First-principles data

compound; space group; case; method; remark; result; expt.
Co2Pd7; #162; -; MACE-MPA-0 (machine-learned potential); -; atomic volume 14.6 Å³ per atom; -
HfTiNi2Si2; #160; -; PBEsol; doubtful; low-frequency dielectric constant 26.1; -
MgSnCl6; #149; -; PBEsol+D3; -; calculated Eg 1.42 eV; -
Y4Ta2O11; #2; -; SevenNet-0 (machine-learned potential); -; atomic volume 12.9 Å³ per atom; -
barium tin oxide; #148; at 5 GPa; mBEEF; -; atomic volume 15.6 Å³ per atom; BaSnO3 (Pm-3m) at ambient pressure: volume = 13.87 Å³/atom (diffraction)
W2TaSe6; #8; -; r2SCAN+D3(BJ); -; atomic volume 20.9 Å³ per atom; -
Pd3InSn2; #191; ordered P6/mmm structure with 30% unlike-atom pairs; r2SCAN-L; -; electronic DOS in a window of about ±0.4 eV centered on the Fermi energy 0.461 states/eV per atom; -
CuBiS2; #166; -; r2SCAN; -; atomic volume 19.8 Å³ per atom; CuBiS2 (Pnma): volume = 21.85 Å³/atom (diffraction)
Al2SeSCl2; Pm; -2.4% uniaxial strain along [010]; MN12-SX; -; calculated Eg 4.70 eV; -
LaIrCoSi2; #119; -; SCAN; -; electronic DOS in a window of about ±0.2 eV centered on the Fermi energy 0.350 states/eV per atom; -
RhPdBi; P4/nmm; -; PBEsol; without LO-TO splitting; top zone-centre optical mode 198 cm^-1; -
H4PbAsCl3; R3; -; SCAN+rVV10; -; formation energy -0.54 eV per atom; -
BaAg2As2; #139; at 4 GPa; TM; -; atomic volume 21.5 Å³ per atom; BaAg2As2 (I4/mmm) at ambient pressure: volume = 23.02 Å³/atom (295 K, diffraction)
gadolinium ditelluride; #129; -; WC; -; "spin polarization near the Fermi level -71.61 %; largest local magnetic moment (spin contribution) 6.888 μB"; -
Cu2Se3; #166; fixed Cu2Te3 cell; HSE06+D3(BJ); -; calculated Eg 0.00 eV; -
xenon; #225; -; DD-r2SCANH; -; calculated lowest direct bandgap 10.07 eV; Xe (solid, Fm-3m): band gap = 9.3 eV (55 K)